Simulation summary

PBE gives the (110) facet of thortveitite-type indium germanate (thickness t = 10.6 Å) a theoretical band gap of 1.52 eV. Experiment gives bulk In2Ge2O7 (C2/m) a band gap of 4.43 eV.
HSE06@PBE predicts that a (110)-oriented slab of disilicon dinitride oxide (approximately 14 Å thick, with P on the outermost N sites) has a theoretical band gap of 2.92 eV.
PBE+D3(BJ) gives Li12Cl9I2Br (C2/m) a theoretical band gap of 3.99 eV.
rev-vdW-DF2 gives α-germanium selenide a theoretical band gap of 0.63 eV. When GeSe (Pnma) is measured, the band gap is 1.16 eV (orthorhombic).
PBEsol gives BaIn4 (I4/mmm, #139) a theoretical band gap of 0.00 eV.
PW91 gives the (11-20) facet of silver indium telluride (R3m, #160) (thickness t = 8.8 Å) a theoretical band gap of 0.21 eV. In experiments on bulk AgInTe2 (I-42d), the band gap is 1.04 eV.
LAK predicts that the (001) surface of LiAlO2 (P41212) (4.7 Å film) has a theoretical band gap of 4.02 eV.
r²SCAN+D3(BJ)-ATM gives a two-dimensional structure of ordered W0.5Mo0.5Se2 (Pmmn, #59) (number of layers: 5) a theoretical band gap of 1.15 eV. Experimentally, W0.5Mo0.5Se2 (monolayer, P63/mmc) has an optical gap of 1.57 eV (monolayer, 300 K, photoluminescence).